{"compound": "monoclinic Zr3CeC2N2", "space_group": "P21/m", "method": "DFT-r2SCAN", "modulus of elasticity in shear [GPa]": 144, "elastic modulus [GPa]": 351}
{"compound": "monoclinic Mg38GeO40", "space_group": "P2/m", "method": "DFT-r2SCAN", "density ρ [g/cc]": 3.66, "formation energy ΔEcp relative to the most competing phases [meV/atom]": 18, "cohesive energy [eV atom⁻¹]": 5.23}
{"compound": "tetragonal CuBa2TeO6", "space_group": "I4/mmm", "method": "r2SCAN+U", "computed direct band gap [eV]": 1.64}
{"compound": "trigonal Al4Ga2O9", "space_group": "P-3c1", "method": "G0W0@r2SCAN", "computed G₀W₀ quasiparticle band gap [eV]": 7.83}
{"compound": "monoclinic Ag3LiTe2", "space_group": "P21/c", "method": "DFT-r2SCAN", "volume per atom [Å^3/atom]": 22.8}
{"compound": "Ba3GaTe4Cl", "space_group": "I4/mcm", "method": "r2SCAN+rVV10", "formation enthalpy [eV atom⁻¹]": -1.77}
{"compound": "EuLu6ZrMo12O48", "space_group": "P1", "method": "DFT-HSE06", "computed band gap [eV]": 0.85}
{"compound": "enargite-type copper selenophosphate", "method": "DFT-HSE06", "computed direct band gap [eV]": 1.29, "computed SOC-corrected band gap [eV]": 1.25, "density ρ [g/cc]": 5.36, "formation energy ΔEcp relative to the most competing phases [meV/atom]": -65, "observed": "band gap = 1.4 eV (powder, 295 K, diffuse reflectance), band gap = 1.35 eV (optical band gap)"}
{"compound": "triclinic Mg11TlSe8S4", "space_group": "P1", "method": "HSEsol", "computed SOC-corrected band gap [eV]": 1.05, "density ρ [g/cc]": 3.38, "formation energy ΔEcp relative to the most competing phases [meV/atom]": 81}
{"compound": "NaBiS2", "space_group": "P41212", "system": "(100) surface", "method": "DFT-r2SCAN", "surface energy [J m-2]": 0.31}
{"compound": "Sc3TaFe8", "space_group": "P-4m2", "system": "(101) surface", "method": "DFT-r2SCAN", "surface energy [J m-2]": 2.36}
{"compound": "orthorhombic ordered Hg0.5Cd0.5As2", "space_group": "F222", "method": "r2SCAN+rVV10", "formation enthalpy [eV atom⁻¹]": -0.04}
{"compound": "hexagonal WSi2P4", "space_group": "P63/mmc", "method": "r2SCAN+rVV10", "modulus of elasticity in shear [GPa]": 38, "elastic modulus [GPa]": 93}
{"compound": "orthorhombic NiMg2Y", "space_group": "Cmcm", "method": "DFT-r2SCAN", "volume per atom [Å^3/atom]": 21.7}
{"compound": "AlTi4Ge2AsO16", "space_group": "Pmma", "method": "r2SCAN+rVV10", "volume per atom [Å^3/atom]": 9.8}
{"compound": "CsSr2LaRu4Ir4Si4As4", "space_group": "P4mm", "method": "DFT-r2SCAN", "formation enthalpy [eV atom⁻¹]": -0.81}
{"compound": "trigonal Zr2NTe2", "space_group": "P-3m1", "method": "DFT-r2SCAN", "density ρ [g/cc]": 6.74, "cohesive energy [eV atom⁻¹]": 5.36, "electronic DOS g(EF) [per eV per atom]": 0.435}
{"compound": "hexagonal Ga3Zr6Sc2C4Cl", "space_group": "P-6m2", "method": "DFT-r2SCAN", "compression modulus [GPa]": 126}
{"compound": "Re3Pt4", "space_group": "P63/m", "method": "DFT-r2SCAN", "density ρ [g/cc]": 21.34, "cohesive energy [eV atom⁻¹]": 6.60, "electronic DOS g(EF) [per eV per atom]": 0.72}
{"compound": "orthorhombic NiSc2As (001) surface", "space_group": "Pmmn", "method": "the study of adsorption in HSE06 (starting from r2SCAN's structures)", "remark": "on one of two sides that nearly tie", "ΔE_O* (HSE06) [eV]": 0.40}
{"compound": "orthorhombic Al2Ti", "space_group": "Cmmm", "method": "DFT-r2SCAN", "formation enthalpy [eV atom⁻¹]": -0.47}
{"compound": "GdScS3", "space_group": "Pnma", "method": "DFT-r2SCAN", "volume per atom [Å^3/atom]": 21.6, "observed": "volume = 21.24 Å³/atom (diffraction)"}
{"compound": "Na2Li7Mg3Au6In3Sn3", "space_group": "P3m1", "method": "r2SCAN+rVV10", "degree of elongation of the equilibrium particle shape": 1, "equilibrium crystal shape (ECS) flatness": 1.44, "fractional area of the dominant set of symmetry-equivalent faces on the Wulff polyhedron [%]": 39, "Wulff-shape surface energy Σγ_hkl A_hkl/ΣA_hkl [J m-2]": 0.70, "nanoparticle formation energy (size 5 nm) [eV atom⁻¹]": -0.338, "particle sphericity from the Wulff construction": 0.89}
{"compound": "orthorhombic VZn2O4", "space_group": "Imma", "method": "r2SCAN+U", "modulus of elasticity in shear [GPa]": 63, "elastic modulus [GPa]": 168}
{"compound": "tetragonal Hf2PbBa2O7", "space_group": "P4/nmm", "method": "DFT-r2SCAN", "density ρ [g/cc]": 8.50, "formation energy ΔEcp relative to the most competing phases [meV/atom]": 89, "cohesive energy [eV atom⁻¹]": 6.46}
{"compound": "triclinic SbB7O12", "space_group": "P1", "method": "DFT-r2SCAN", "modulus of elasticity in shear [GPa]": 24, "elastic modulus [GPa]": 57}
{"compound": "monoclinic Nb4Ti2CaN10", "space_group": "P21/m", "system": "point defect He(i)", "method": "DFT-r2SCAN", "Δμ_tot of the cell upon incorporation of a single He atom [Bohr magnetons]": 0.00}
{"compound": "triclinic Nb8InBa8K7S32", "space_group": "P1", "method": "HSEsol", "computed band gap [eV]": 2.93}
{"compound": "tetragonal CuPd2Hf", "space_group": "I4/mmm", "method": "DFT-r2SCAN", "modulus of elasticity in shear [GPa]": 68, "elastic modulus [GPa]": 181}
{"compound": "triclinic Ta2Co5Si2O14", "space_group": "P-1", "method": "r2SCAN+U+rVV10", "density ρ [g/cc]": 5.75, "formation energy ΔEcp relative to the most competing phases [meV/atom]": 62}
{"compound": "rhombohedral PdMgO3", "space_group": "R-3", "system": "point defect H(i)", "method": "the study of a defect in HSE06 (with r2SCAN+rVV10's lattice and size correction)", "depth of the hydrogen interstitial donor level below the conduction band edge, from HSE06 [eV]": 1.63, "min(ET − EV, EC − ET) for the deepest defect level in HSE06 [eV]": 1.63, "HSE06 ΔE_form(H_i, q = +1) at the top of the valence band with the chemical potential taken from H2 gas [eV]": -1.46}
{"compound": "tetragonal zinc diphosphide", "space_group": "P41212", "method": "DD-r2SCANH with spin-orbit coupling", "difference between the lowest direct and fundamental band gaps (E_dir − Eg) in DD-r2SCANH [eV]": 0.13}